Rb3Mo2Cl9 (P63/mmc): calculated and measured properties

Volume. Calculations give 27.25 Å³/atom with r2SCAN+U+rVV10 and 26.43 Å³/atom with r2SCAN+rVV10. Experiment gives 27.00 Å³/atom (diffraction).